According to HSE06, B4 MgS has a calculated E_gap of 4.55 eV.

According to MACE-MPA-0 (machine-learned potential), TiW2 [#65] (+0.75% (001) biaxial strain) has a mean atomic volume of 16.2 A^3/atom.

At the PBEsol level, Ag5CuGe2 [#25] shows a mean atomic volume of 16.1 A^3/atom.

According to PET-OMat-S (machine-learned potential), Mg2Co3Cu3C2 [#115] (at 5 GPa) has a mean atomic volume of 11.1 A^3/atom.

At the LDA level, Ni2Co3Al5 [#187] (cell parameters taken from Ru2Co3Al5) shows a net spin moment of 0.54 μB per atom.

According to CHGNet 0.3.0 (machine-learned potential), B2 RuAl (-1.5% (001) biaxial strain) has a strain energy of 4.209 meV atom⁻¹ and an average in-plane stress (σxx + σyy)/2 (tensile > 0) of -3.333 GPa.

At the PBE level, ScBN2 [#166] shows a min. optical phonon freq. at Γ (imag. as negative) of -520.1 cm^-1.

According to r²SCAN, HfTi3Se5O3 [#25] has a calculated E_gap of 0.00 eV.

According to MACE-MPA-0 (machine-learned potential), BaO2 [#65] (remark: doubtful: it relaxed to a cell whose proportions differ from the given one's by over 8%) has an enthalpy of formation of -1.89 eV/atom. When BaO2 (I4/mmm) is measured, the formation enthalpy is -634.2 kJ/mol, or -2.191 eV/atom (298 K, Kubaschewski thermochemical tables).

According to PBE, B2 AuZn (remark: doubtful) has a Fermi velocity averaged over the Fermi surface of 14.89 10⁵ m/s.

According to LDA, PdPt2NiSi4 [#6] (at 8 GPa) has an electronic density of states near the Fermi level (within about 0.2 eV) of 0.252 states/eV per atom.

According to PBEsol, BaAg2Pb [#166] (-2% uniaxial strain parallel to [0001]) has an avg. transverse strain εT of 0.320 %.

According to GW (G0W0@PBE), GaAl2Sb3 [#156] (-1.2% uniaxial strain parallel to [0001]) has a calculated E_gap of 0.71 eV.

At the LAK level, TlAg3Se2 [#12] shows a directionally averaged hole effective mass (harmonic mean) of 0.427 m_0.

At the PBE level, Mg4VN4 [#215] (+2.4% (001) biaxial strain) shows an electronic density of states near the Fermi level (within about 0.2 eV) of 0.327 states/eV per atom, a degree of spin polarisation around EF of 99.97 % and a largest local magnetic moment (spin contribution) of 0.850 μ_B.

According to r2SCAN+rVV10, In2ScAlN4 [#8] (-2% uniaxial strain parallel to [100]) has a directionally averaged hole effective mass (harmonic mean) of 1.206 m_0, a strain energy of 3.194 meV atom⁻¹ and a tension-positive uniaxial stress of -3.571 GPa.